First-principles data

tetragonal CaRuO4 (I41/a, tetragonal); DFT-r2SCAN (remark: not the ground state); magnetization M 0.3 Bohr magnetons per atom
Y2ScInN4 (Pmm2); DFT-r2SCAN; calculated bandgap energy 1.2 eV
C22H16N2 (P21/c), at 2 GPa; HSE06+D3; volume 9 Å^3/atom; vs experiment: C22H16N2 (P21/c) at ambient pressure: volume = 10.29 Å³/atom (120 K, diffraction)
orthorhombic Ti5NbIr6 (Immm, orthorhombic); DFT (LDA); calculated bandgap energy 0.0 eV
monoclinic TiSnS2Se2 (Cm, monoclinic); rev-vdW-DF2; density of states within about 0.2 eV of the Fermi energy 0.238 states/eV per atom
orthorhombic Cu2HgSiSe2Te2 (Fmm2, orthorhombic); PBEsol+D3; density of states within about 0.4 eV of the Fermi energy 0.201 states/eV per atom
AgInSn (R3m); DFT-PBEsol; density of states within about 0.2 eV of the Fermi energy 0.426 states/eV per atom; avg. Fermi velocity v_F 10.49 10⁵ m/s
tetragonal ordered ZnS0.5Se0.25Te0.25 (I-42m, tetragonal); DFT-PBEsol; average electron effective mass 0.13 m_e
trigonal cadmium sulfide (P3m1, trigonal); SG4; hole eff. mass (directional harmonic avg.) 0.298 m_e; vs experiment: CdS (wurtzite, zincblende): hole mass = 0.8 m_e (300 K)
monoclinic PNO2F6 (C2/m, monoclinic), biaxial ε_∥ = +1%, (001) plane; MACE-MPA-0+D3(BJ) (machine-learned potential); strain energy per atom 0.134 meV/atom; average in-plane stress (tensile positive) 0.157 GPa
orthorhombic Nb11Ru (Immm, orthorhombic), under uniaxial strain of +1.5% in the [010] direction; DFT-r2SCAN; lattice constant a 4.649 Å; cell parameter along the b axis 6.654 Å; c 13.67 Å; theoretical density 8.823 g/cm3; ⟨d_NN⟩ 2.793 Å; minimum first-shell coordination distance d_min of Nb 2.773 Å
tetragonal La3Pt2N3P2 (I4/mmm, tetragonal); DFT-r2SCAN; volume 17 Å^3/atom
cubic nickel disilicide (Fm-3m, cubic), biaxial ε_∥ = -0.75%, (001) plane; SevenNet-l3i5 (machine-learned potential); volume 13 Å^3/atom; vs experiment: unstrained NiSi2 (Fm-3m): volume = 13.17 Å³/atom (diffraction)
tetragonal magnesium hexafluorostannate (P4/mmm, tetragonal), ordering with P4/mmm symmetry, 67% of pairs unlike; PET-MAD-S 1.6 (machine-learned potential); total energy with respect to the Fm-3m-ordered phase 80.46 meV/atom
FeSnPb (Ima2); DFT-r2SCAN (remark: doubtful: it includes the strain energy of another functional's geometry); formation energy 0.3 eV atom⁻¹
cubic SnZn3 (Pm-3m, cubic); DFT (LDA) (remark: without LO-TO splitting); highest optical phonon frequency at Γ 187 cm^-1
RbInI4O12 (C2); GLLB-SC (remark: doubtful); average electron effective mass 2.16 m_e
rhombohedral Hf2NiAl3 (R-3m, rhombohedral); PBEsol+SOC; density of states within about 0.2 eV of the Fermi energy 0.885 states/eV per atom
tetragonal Pt3PdCo4 (P4mm, tetragonal); EAM (force field); Hill shear modulus 64.46 GPa; Hill-averaged Young's modulus 176.4 GPa; single-crystal elastic constant C11 333.7 GPa; single-crystal elastic constant C12 158.7 GPa; single-crystal elastic constant C13 199.7 GPa; single-crystal elastic constant C33 237.7 GPa
La3B2C2N2 (C2/m), +1% biaxial strain in the (100) plane, other dimensions held; CHGNet 0.3.0 (machine-learned potential); strain energy per atom 1.498 meV/atom; average in-plane stress (tensile positive) 1.414 GPa
tetragonal PdGe3P4 (I-42m, tetragonal); SevenNet-l3i5 (machine-learned potential); volume 21 Å^3/atom
orthorhombic Gd4PtHg2Ga (Pmmm, orthorhombic), under uniaxial strain of -0.75% in the [010] direction; SevenNet-l3i5 (machine-learned potential); volume 25 Å^3/atom
tetragonal FePd5Sb (P4/mmm, tetragonal), under uniaxial strain of -2.25% in the [110] direction; DFT-r2SCAN; magnetization M 0.0 Bohr magnetons per atom
monoclinic Pb2MgSnSe2S2 (Pm, monoclinic); DFT-HSE06 (remark: doubtful: it includes the strain energy of another functional's geometry); formation energy -0.7 eV atom⁻¹
Ga2S3 (R-3c); DFT (LDA); calculated bandgap energy 0.3 eV; vs experiment: Ga2S3 (α): optical gap = 3.42 eV (77 K)
tetragonal HfZr2NbSe8 (I4/mmm, tetragonal); MACE-MPA-0 (machine-learned potential); lowest optical-branch frequency at the BZ center (negative for an imaginary mode) -43.93 cm^-1
rhombohedral La2GeCl2 (R-3m, rhombohedral); vdW-DF-C09; formation energy -1.9 eV atom⁻¹
ZnS2C2Se6F6 (R-3), at 6 GPa; r2SCAN+D3(BJ); relative volume change -18.02 %
tetragonal barium yttrium tantalate (P4/mmm, tetragonal); DFT-r2SCAN; calculated bandgap energy 1.0 eV; vs experiment: Ba2YTaO6 (Fm-3m): band gap = 4.6 eV (powder, diffuse reflectance)
triclinic C10H5ClF2As2OS (P-1, triclinic); PBEsol+D3 (remark: doubtful: it includes the strain energy of another functional's geometry); formation energy -0.1 eV atom⁻¹
Cu3IrIn8 (Pm-3m); r2SCAN+SOC; volume 21 Å^3/atom
tetragonal Nb2Ir3Zn (P4/mmm, tetragonal); MACE-MPA-0 (machine-learned potential); lowest optical-branch frequency at the BZ center (negative for an imaginary mode) 60.34 cm^-1